DFT results

Calculations on CaPtSi2 (#194) with GGA-PBEsol (remark: without LO-TO splitting) yield a highest-frequency Γ mode without LO–TO splitting of 334 cm-1.
With GGA-PBEsol, we obtain for Be3ZnSe3Te (#6) a softest optical mode frequency at q = 0 (negative if unstable) of 53.54 cm-1, a mean high-frequency relative permittivity of 6.925 and a n_avg (long-wavelength limit, mean over directions) of 2.631.
With GGA-PBEsol, we obtain for AuIn2 (#225) a V/N of 23.4 Å³ per atom. In the lab, AuIn2 (Fm-3m) shows a volume of 22.91 Å³/atom (diffraction).
Calculations on Hg3Zn3SeS3Te2 (Cm) with r²SCAN yield a hole conductivity effective mass (directional harmonic mean) of 0.148 m_0, a highest zone-center phonon frequency of the computed cell of 296.5 cm-1 and an E_mix (ref. Hg3Zn3Se4Te2 and Hg3Zn3S4Te2, both Cm) of -0.087 meV/atom.
Calculations on AlBAs2 (R3m) (+2% biaxial strain in the (0001) plane) with GGA-PBEsol yield an ε⊥ (normal to the (0001) plane) of -0.771 %.
With MACE-MPA-0 (machine-learned potential), we obtain for Zn2WMoN4 (#187) a softest optical mode frequency at q = 0 (negative if unstable) of -57.47 cm-1.
Calculations on Mg4Bi6O13 (Amm2) with GGA-PBEsol yield a CBM effective mass of 0.56 m_0.
Calculations on LiRbNa2Se2 (P4mm) with PET-OMat-S+D3(BJ) (machine-learned potential) yield an E_f of -1.00 eV per atom.